Calculated properties

When Pb2SiO4 in Pnma, no. 62 (under 2.5 GPa pressure) is calculated with SevenNet-0 (machine-learned potential), the volume is 15.2 Å³ per atom. When Pb2SiO4 (C2) at ambient pressure is measured, the volume is 16.01 Å³/atom (diffraction).
We ran SevenNet-0 (machine-learned potential) on TiWO5 in C2/c, no. 15 and found that its volume is 15.3 Å³ per atom.